DFT results

Task: estimate the r²SCAN result for BaFeO3 [#12].
Answer: calculated bandgap energy 0.29 eV

Q: What does r²SCAN give for F6NaV2 [#31]?
A: The formation energy is -3.17 eV/atom.

Task: estimate the r2SCAN+U fit to orders, Monte Carlo result for CsFeO2 [#122].
Answer: Néel temperature TN from a fit to the energies of magnetic orderings 846 K

Q: What does HSE06 give for CaCsF7Zr [#63]?
A: The calculated bandgap energy is 8.41 eV.

Task: estimate the r²SCAN result for In2NaRbTe4 [#7].
Answer: cell volume per atom 35.1 A^3/atom

Q: What does r2SCAN+rVV10 give for ClCs2F5Ge [#107]?
A: The cell volume per atom is 20.7 A^3/atom.

Task: estimate the r2SCAN+U result for FeMoO(PO4) [Imma].
Answer: mass per unit volume 4.53 g cm⁻³ and energy above the convex hull of competing phases 21 meV/atom

Task: estimate the PBE result for Se4Ti5 [#87].
Answer: modulus of rigidity 46 GPa and E-modulus 116 GPa

Measurements on Hg3AsS4Cl (P63mc) find a band gap of 2.41 eV (optical absorption).
Q: What does HSE06 give for Hg3AsS4Cl [P63mc]?
A: The calculated bandgap energy is 2.28 eV.

Task: estimate the r2SCAN+rVV10 result for CaMg2Mn6P6 [#164].
Answer: formation energy -0.68 eV/atom

Task: estimate the HSE06 result for Au2Cu3O6 [#5].
Answer: calculated min. direct gap 2.07 eV

In experiments on MgO4S (Pnma), the volume is 11.30 Å³/atom (4 K, diffraction).
Q: What does r²SCAN give for MgO4S [#152]?
A: The cell volume per atom is 13.9 A^3/atom.

Experimentally, Fe3SiTi2 (alloy, P63/mmc) has a formation enthalpy of -335.4 kJ/mol (isoperibolic calorimetry).
Task: estimate the r²SCAN result for Fe3SiTi2 [#194].
Answer: formation energy -0.48 eV/atom

Task: estimate the r²SCAN result for C4HfMoReSc [#156].
Answer: mass per unit volume 10.45 g cm⁻³, energy above the convex hull of competing phases 44 meV/atom, cohesive energy 7.24 eV/atom and Fermi-level density of states 0.06 per eV per atom

Task: estimate the r2SCAN+rVV10 result for CaF3Li [#161].
Answer: cell volume per atom 10.9 A^3/atom

Experiment gives AsGa (F-43m) a density of 5.32 g/cm³ (zincblende, 300 K) and a cohesive energy of 3.17 eV per atom (enthalpy of atomisation).
Task: estimate the r²SCAN result for cubic AsGa.
Answer: mass per unit volume 5.28 g cm⁻³, energy above the convex hull of competing phases -454 meV/atom and cohesive energy 3.31 eV/atom

Task: estimate the r2SCAN+rVV10 result for TlSe-type InKS2.
Answer: net spin moment 0.00 Bohr magnetons per atom

Q: What does r2SCAN+U give for Ca2CoO4 [#14]?
A: The formation energy is -2.29 eV/atom.

Task: estimate the r2SCAN+rVV10 result for KZrTe2 [R3m].
Answer: energy change from FM to the most stable non-FM ordering -1 meV per magnetic atom

Task: estimate the r²SCAN result for Ag7Cl11Ge2 [#12].
Answer: mass per unit volume 4.56 g cm⁻³, energy above the convex hull of competing phases 61 meV/atom and cohesive energy 2.79 eV/atom

Task: estimate the PBE result for S3Tl2Zr [#11].
Answer: formation energy -1.01 eV/atom

Q: What does PBE give for CoCs3I5 [#140]?
A: The net spin moment is 0.00 Bohr magnetons per atom.

Task: estimate the r2SCAN+rVV10 result for Ca3PBr3 [Pm-3m].
Answer: mass per unit volume 3.27 g cm⁻³, energy above the convex hull of competing phases 20 meV/atom and cohesive energy 4.12 eV/atom

Q: What does r2SCAN+rVV10 give for Eu2I2O [#164]?
A: The formation energy is -2.14 eV/atom.